| Crystal | Space group | Case | Theory | Remark | Result | experiment |
|---|---|---|---|---|---|---|
| Fe4Ni | Fmmm | - | EAM (force field) | without LO-TO splitting | highest optical phonon frequency at Γ 301 cm-1 | - |
| Cd5ZnTe6 | P3m1 | +1.5% biaxial strain in the (11-20) plane | PET-OMAD-S (machine-learned potential) | - | total energy per atom referenced to zero strain 3.135 meV atom⁻¹; average in-plane stress (tensile positive) 1.000 GPa | - |
| cubic cesium antimonide | - | - | DFT (PBEsol) | - | calculated Eg 0.84 eV | band gap = 1.6 eV (DO3) |
| ordered Na0.5Li0.5NbO3 | R3 | - | BLYP | - | average volume per atom 12.2 Å³/atom | - |
| Sr2MnFeO6 | P4/mmm | - | PET-OMat-S (machine-learned potential) | - | bulk modulus B 124 GPa | - |
| NaCl-type tin selenide | - | - | r2SCAN meta-GGA | - | average volume per atom 27.3 Å³/atom | volume = 27.27 Å³/atom (diffraction) |
| TiBiSc2O6 | R3 | - | LAK | - | highest spin moment of any atom 0.366 Bohr magnetons | - |
| ordered Sn0.25Si0.75 | Imm2 | - | PET-OMat-S (machine-learned potential) | - | average volume per atom 23.8 Å³/atom | - |
| TiTaC2 | P2/m | - | DFT (PBEsol) | - | average volume per atom 10.4 Å³/atom | - |
| NaNbS2 | P63/mmc | ε_biax = -2.4% in the (10-10) plane | AM05 | - | calculated direct band gap 1.403 eV | - |
| LaBiFe2O6 | R3 | - | SevenNet-0 (machine-learned potential) | - | lowest optical-branch frequency at the BZ center (negative for an imaginary mode) 81.85 cm-1 | - |
| ScLa2AlO6 | R3 | - | DFT (PBE) | - | elastic Debye temperature θD 416.1 K | - |